Computed values

With HSE06 hybrid DFT, we obtain for monoclinic LaS6Y3 (P21/m) an energy of formation of -2.38 eV/atom.
Calculations on cubic CrRuScTc (F-43m) with r2SCAN meta-GGA yield a volume of 14.5 Å³/atom.
Calculations on monoclinic KO6Ti2V (C2/m) with r2SCAN+rVV10 (remark: the magnetic order is undecided) yield a net moment of 0.20 μB/atom.
Calculations on orthorhombic SrSnO3 (Pnma) with the RPA on formation and cohesion (on PBEsol's orbitals) yield a cohesive energy by the RPA of 4.83 eV per atom.
With r2SCAN+U, we obtain for LiV2O5 (Pmn21) a density of 3.32 g/cm³ and an energy above competing phases of 52 meV/atom.
With DFT (PBE), we obtain for hexagonal C2MoW (P-6m2) a net moment of 0.00 μB/atom.
Calculations on LaNiSn (Pnma) with DFT (PBEsol) yield a net moment of 0.00 μB/atom.
With r2SCAN meta-GGA, we obtain for CuBr (P42/mnm) (no spin) a volume of 23.1 Å³/atom. In experiments on CuBr (F-43m), the volume is 23.09 Å³/atom (diffraction).
With r2SCAN+rVV10, we obtain for Cs2AgHgCl6 (P42/mnm) a net moment of 0.00 μB/atom.
Calculations on tetragonal Ca3Li2 (I4/mmm) with r2SCAN meta-GGA yield a volume of 34.8 Å³/atom.
Calculations on NaCo2CrS4 (P3m1) with r2SCAN meta-GGA yield a volume of 17.9 Å³/atom.
Calculations on monoclinic CuS2Y (P21/c) with a learned potential, harmonic, on a structure that the potential relaxed and DFT didn't yield a lowest optical phonon at Γ (negative if imaginary) by a learned potential of 65 cm⁻¹, a highest phonon at Γ without the LO shift by a learned potential of 332 cm⁻¹, a lowest phonon among the waves that double the cell (negative if imaginary) by a learned potential of 58 cm⁻¹, a most imaginary phonon (negative, or 0 if there is none) by a learned potential of 0 cm⁻¹, a top of the phonon spectrum by a learned potential of 356 cm⁻¹ and a mean phonon frequency by a learned potential of 195 cm⁻¹.
With r2SCAN+rVV10, we obtain for CsIrS2 (R-3m) a density of 7.34 g/cm³, an energy above competing phases of -21 meV/atom and a cohesive energy of 4.47 eV/atom.
Calculations on tetragonal MgNiO2 (P4/mmm) (transition: Néel) with r2SCAN+U fit to orders yield a Curie-Weiss temperature by the fit to orders of -523 K, a magnon bandwidth by the fit to orders of 131 meV and a magnon speed by the fit to orders of 46.7 km/s.
Calculations on orthorhombic LiLu2O4Rb (Amm2) with r2SCANh yield an energy of formation of -2.98 eV/atom.
Calculations on Cu7Mn2O8 (C2/m) with r2SCAN meta-GGA yield an energy of formation of -1.05 eV/atom.
Calculations on rhombohedral FLuS (R-3m) with HSE06 hybrid DFT yield a theoretical band gap of 3.41 eV.
With r2SCAN meta-GGA, we obtain for cubic AgInLa2 (Fm-3m) a density of 6.97 g/cm³, an energy above competing phases of 18 meV/atom, a cohesive energy of 3.74 eV/atom and a states at Fermi level of 0.83 per eV per atom.
With r2SCAN meta-GGA, we obtain for elpasolite CuF6NaRb2 an energy of formation of -2.60 eV/atom.
With r2SCAN meta-GGA, we obtain for D019 Fe3Sn (P63/mmc) a largest atomic moment of 2.78 μB, a magnetisation of 1.64 T, a size of the spin polarisation at Fermi level of 33 % and a lead of parallel spins over the best other order of 49 meV per magnetic atom. Experiment gives it an ordered moment of 2.27 μB (single crystal, for Fe, 2 K, SQUID saturation magnetisation per Fe) and a saturation magnetisation of 1.48 T (300 K).
With r2SCAN+rVV10, we obtain for rhombohedral Eu3I8Sn (R-3m) an energy of formation of -1.51 eV/atom.
With spin-polarised G₀W₀@HSE06, we obtain for MnF3 (C2221) (start: HSE06) a margin from the conduction edge up to the lowest empty d level by G0W0 from HSE06 of 0.00 eV.
Calculations on Mn3Se2S (Cmcm) with r2SCAN+rVV10 yield a largest atomic moment of 4.28 μB, a magnetisation of 0.00 T and a lead of parallel spins over the best other order of -205 meV per magnetic atom.
With r2SCAN meta-GGA, we obtain for Bi2O2S (I4/mmm) a net moment of 0.00 μB/atom.
With DFT (PBE), we obtain for the (110) surface of zinc-blende HgSe (F-43m) a surface energy of 0.14 J/m2.
Calculations on TlAl3Te5 (P21) with r2SCAN meta-GGA yield an energy of formation of -0.53 eV/atom.
Calculations on monoclinic CrNaO6Tc2 (Cm) with HSE06 hybrid DFT yield a volume of 13.5 Å³/atom.
With HSE06 hybrid DFT, we obtain for CsAgO (I4/mmm) a theoretical band gap of 2.76 eV.
Calculations on orthorhombic FeO3Zn2 (Cmc21) (start: HSE06) with spin-polarised G₀W₀@HSE06 yield a margin from the conduction edge up to the lowest empty d level by G0W0 from HSE06 of 3.27 eV.
With DFT (PBEsol), we obtain for triclinic HfO6SbY (P-1) a density of 7.39 g/cm³.
Calculations on perovskite caesium calcium hydride with derived from G0W0 with the Bethe-Salpeter equation (from r2SCAN) yield a theoretical mismatch between the optical gap and 5.2 eV of 0.09 eV.
Calculations on spinel magnesium orthogermanate with r2SCAN+rVV10 yield an energy of formation of -2.62 eV/atom.